First-principles data

When GaAlAs₂ (space group R3m) is calculated with GGA-PBEsol, the volume is 22.8 Å³/atom. When CsCl-type AlRu is calculated with GGA-PBE, the volume is 13.5 Å³/atom. When it is measured, the volume is 13.39 Å³/atom (diffraction). We ran PET-OMat-S+D3(BJ) (machine-learned potential) on In2GaAs2Sb (space group Imm2) and found that its volume is 28.6 Å³/atom. When YTaO₄ (space group P2₁/c) is calculated with GGA-PBEsol, the volume is 13.0 Å³/atom. In experiments on YTaO4 (P2/c), the volume is 12.25 Å³/atom (diffraction). We ran r²SCAN on LaCuPt₄ (space group Cmmm) and found that its volume is 18.0 Å³/atom. We ran PBE+U on Mg₂TiGeO₆ (space group R3) and found that its volume is 10.6 Å³/atom. When Ta₃Ti (space group Fm-3m) is calculated with PET-OMAD-S (machine-learned potential), the volume is 17.3 Å³/atom. When Zn₇Ag (space group P-6m2) is calculated with PET-OMAD-S (machine-learned potential), the volume is 14.1 Å³/atom.